TiMoSe4 [P-6m2] was studied in r2SCAN+rVV10, where its volume equals 21 Å³ per atom.

Within GGA-PBEsol, ordered In0.5Ga0.5N [R-3m] is found to have a volume of 11 Å³ per atom.

TaNb2C3 [R32] was studied in DFT-LDA, where its volume equals 11 Å³ per atom.

Hf4CN3 [Cmmm] was studied in r²SCAN, where its volume equals 12 Å³ per atom.

Within GGA-PBE, Ga2SbP [P-4m2] is found to have a volume of 25 Å³ per atom.

Within GGA-PBEsol, SrPbSiGeO6 [Pmmm] is found to have a volume of 11 Å³ per atom.

Measurements on SrTiO3 (Pm-3m) find a volume of 11.91 Å³/atom (diffraction). STO (SrTiO3) [R3m] was studied in rigid-ion Morse (force field) (remark: doubtful: this method may have relaxed the cell to another structure than the given one), where its volume equals 12 Å³ per atom.

Within MEAM (force field), Fe3Co2Ni [Cmmm] (remark: doubtful: it relaxed to a cell whose proportions differ from the given one's by over 8%) is found to have a volume of 12 Å³ per atom.

Within vdW-DF-cx, In2GaPSb2 [I-4m2] is found to have a volume of 30 Å³ per atom.

ordered AgI0.5Br0.5 [P4/mmm] was studied in SevenNet-0 (machine-learned potential), where its volume equals 27 Å³ per atom.

Within MACE-MPA-0 (machine-learned potential), bismuth oxysulfide (Bi2O2S) [I4/mmm] is found to have a volume of 18 Å³ per atom.

Within SevenNet-l3i5+D3(BJ) (machine-learned potential), ordered Ba0.5Sr0.5Zr0.5Ti0.5O3 [F-43m] is found to have a volume of 14 Å³ per atom.

Ta2NbC3 [I4/mmm] was studied in GGA-PBEsol, where its volume equals 11 Å³ per atom.

In experiments on Sc (P63/mmc), the volume is 24.97 Å³/atom (diffraction). Within PET-OMat-S (machine-learned potential), hcp scandium [P63/mmc] is found to have a volume of 25 Å³ per atom.

ordered Li4Si0.5Ge0.5O4 [Amm2] was studied in SevenNet-0+D3(BJ) (machine-learned potential), where its volume equals 9 Å³ per atom.

Within GGA-PBEsol, SnGeSb2SeTe4 [Cm] is found to have a volume of 30 Å³ per atom.

Within PET-MAD-S 1.6 (machine-learned potential), AlGa3P4 [P-43m] is found to have a volume of 20 Å³ per atom.

Within r²SCAN, LiGe2N3 [Cmc21] is found to have a volume of 11 Å³ per atom.

Within PET-OMAD-S (machine-learned potential), zinc silicon nitride (ZnSiN2) [R3m] is found to have a volume of 10 Å³ per atom.

Within r²SCAN, Zr2Hf4C5N [C2] is found to have a volume of 13 Å³ per atom.

Within GGA-PBE, ordered Ga0.5Al0.5Sb [Cm] is found to have a volume of 30 Å³ per atom.

When MoO3 (Pnma) is measured, the volume is 12.69 Å³/atom (diffraction). MoO3 [Pm-3m] was studied in GGA-PBEsol, where its volume equals 14 Å³ per atom.

FeSeS [Pmn21] was studied in GGA-PBEsol, where its volume equals 14 Å³ per atom.

AsPTe3 [C2/m] was studied in PBE+D3(BJ), where its volume equals 26 Å³ per atom.

Si2GeC [P3m1] was studied in PET-MAD-S 1.6 (machine-learned potential), where its volume equals 15 Å³ per atom.

Within PET-MAD-S 1.6 (machine-learned potential), Ti4Nb2C3N3 [Pm] is found to have a volume of 10 Å³ per atom.

Experiment gives AlScO3 (Pnma) a volume of 9.30 Å³/atom (293 K, diffraction). Within SevenNet-l3i5 (machine-learned potential), AlScO3 [C2/m] is found to have a volume of 11 Å³ per atom.

In3GaN4 [Cm] was studied in MACE-MPA-0 (machine-learned potential), where its volume equals 15 Å³ per atom.

Measurements on NaC (Immm) find a volume of 18.05 Å³/atom (diffraction). sodium carbide (NaC) [Immm] was studied in PET-MAD-S 1.6 (machine-learned potential), where its volume equals 18 Å³ per atom.

CrZn2Te3 [Imm2] was studied in GGA-PBE, where its volume equals 30 Å³ per atom.

Within GGA-PBE, Cd2ZnSSe2 [Cm] is found to have a volume of 26 Å³ per atom.

ordered In0.6Ga0.2Al0.2As [R3m] was studied in GGA-PBEsol, where its volume equals 26 Å³ per atom.